Formula & Symmetry & Case & expt. & Method & Result \\
\hline
monoclinic tantalum platinum selenide (TaPtSe$_{4}$) & No. 12 & - & - & PBE+D3(BJ) & electronic DOS in a window of about ±0.2 eV centered on the Fermi energy 0.550 states/eV per atom \\
wurtzite AlSb & - & (0001) plane strained biaxially by -4.5%, remaining dimensions unchanged & unstrained AlSb (F-43m): band gap 1.6 eV & HSE06@PBE & calculated bandgap 1.39 eV \\